Calculations on cadmium-site copper in Be₂CdSe₃ in Fdd2 with r²SCAN, against HSE06's band edges yield an acceptor ionization energy of 1.34 eV and a distance of the deepest charge transition level from the closer band edge of 1.34 eV. With HSE06, we obtain for Ga2AlN3 in Cmc21 a calculated E_gap of 4.00 eV. In the lab, Ga2AlN3 (alloy, P63mc) shows a band gap of 4.09 eV (film, photoluminescence peak). With r2SCAN, we obtain for BaZn2O3 in Immm a ΔE_f of -2.03 eV/atom. Calculations on Ca₂O₉V₃ in Cc with r²SCAN+U yield a cell volume per atom of 12.4 Å3/atom. Calculations on a Ca₃NPd(100) slab in Pnma with r2SCAN yield an E_vac − E_F of 2.61 eV. Calculations on an In₄Pd₂Sc(100) slab in P4/mmm with r2SCAN yield a surface formation energy of 0.96 J/m2. With r²SCAN+rVV10, we obtain for CuGeY₂ in Amm2 an incompressibility of 80 GPa. With r²SCANh, we obtain for AlSb a calculated minimum direct energy gap of 2.52 eV, a volumetric mass density of 4.22 g/cm3 and a formation energy ΔE_cp relative to the most competing phases of -307 meV/atom. Experimentally, it has a smallest direct gap of 2.27 eV (300 K) and a density of 4.2176 g/cm³ (289 K, specific gravity 16/4 C). Calculations on Al₂Cu₂SSe₃ in C2 with HSE06 yield a calculated minimum direct energy gap of 2.51 eV and a calculated band-gap energy (incl. SOC) of 2.48 eV. Calculations on Br₂K₂Na₂O in I4/mmm with HSE06 yield a calculated E_gap of 3.29 eV. With HSEsol, we obtain for In2GeSe in I-42d a total magnetic moment per atom of 0.00 μB per atom. Calculations on C₂GaNb₃ in P6₃/mmc with r2SCAN yield a ΔE_f of -0.64 eV/atom. With r2SCAN, we obtain for the (111) surface of BaGa4O7 in C2/c (remark: perhaps lowered by a distortion) a surface formation energy of 1.06 J/m2. With r²SCAN+U, we obtain for O₅W₂ in P2/m a ΔE_f of -2.08 eV/atom. Experimentally, O5W2 (phase not stated) has a formation enthalpy of -337.9 kcal/mol (298 K). With r2SCAN, we obtain for a Cu₆Ge(101̄1) slab in R3̄m a surface formation energy of 1.47 J/m2. Calculations on CsLiSe in P4/nmm with r2SCAN yield a calculated E_gap of 2.85 eV.